First-principles data

At the r2SCAN level, Mn2ThU7N16 (space group Amm2) shows a calculated electronic band gap of 0.00 eV. At the HSE06 level, Ga2Ni3Mg4O10 (space group C2) shows a calculated electronic band gap of 4.61 eV. According to r2SCAN, B20 MnSi (space group P213) has a calculated electronic band gap of 0.00 eV. As measured, it has a band gap of 0 eV (a metal, no gap). According to r2SCAN, NiSc2Ge6 (space group Cmmm) has a calculated electronic band gap of 0.00 eV. According to DD-r²SCANH with spin-orbit coupling, W3V2O14 (space group Pmmn) has a calculated electronic band gap of 2.58 eV. At the HSE06 level, SnAs (space group C2/m) shows a calculated electronic band gap of 0.52 eV. At the r2SCAN level, TlCdHgNbZr4B8 (space group P31m) shows a calculated electronic band gap of 0.00 eV. At the HSEsol level, Ga2Be15Mg7Te24 (space group P1) shows a calculated electronic band gap of 1.16 eV. At the HSE06 level, monoclinic CoGe (space group C2/m) shows a calculated electronic band gap of 0.00 eV. When CoGe (P213) is measured, the band gap is 0 eV (metallic, no gap). At the HSE06 level, Sn2BaTe2 (space group P-3m1) shows a calculated electronic band gap of 0.00 eV. According to HSE06, LiAlC2O6 (space group R-3) has a calculated electronic band gap of 6.81 eV. At the HSE06 level, Hg6NbCsP13 (space group P-3) shows a calculated electronic band gap of 0.61 eV. According to HSE06, Ga2Ca3N4 (space group I41/acd) has a calculated electronic band gap of 2.78 eV. At the HSE06 level, SrCa2O3 (space group P-3m1) shows a calculated electronic band gap of 4.90 eV. At the HSE06 level, AlBe7Cu16LaGe7Se32 (space group P-42m) shows a calculated electronic band gap of 0.92 eV. According to HSE06, Ga4SeS3 (space group R3m) has a calculated electronic band gap of 2.43 eV. At the DD-r²SCANH with spin-orbit coupling level, orthorhombic HfSrO3 (space group Pnma) shows a calculated electronic band gap of 6.85 eV. Measurements on HfSrO3 (Pnma) find a band gap of 6.1 eV (film, spectroscopic ellipsometry). At the HSE06 level, BaV2O6 (space group C222) shows a calculated electronic band gap of 4.34 eV. At the HSE06 level, ZnSrO2 (space group Pnma) shows a calculated electronic band gap of 3.85 eV. Experiment gives ZnSrO2 (Pnma) a band gap of 3.95 eV (nanostructure, optical absorption edge). According to HSE06, Hg2(OH)F3·H2O (space group P21/m) has a calculated electronic band gap of 3.37 eV. According to r2SCAN, Tc2Mo2NbTaTi (space group Cmmm) has a calculated electronic band gap of 0.00 eV. At the DD-r²SCANH with spin-orbit coupling level, SnRbSb (space group P63mc) shows a calculated electronic band gap of 0.74 eV. According to r2SCAN, MnCa2O3 (space group P-3m1) has a calculated electronic band gap of 2.62 eV. According to HSE06 with spin-orbit coupling, AlInSi2Se4S2 (space group P1) has a calculated electronic band gap of 3.23 eV.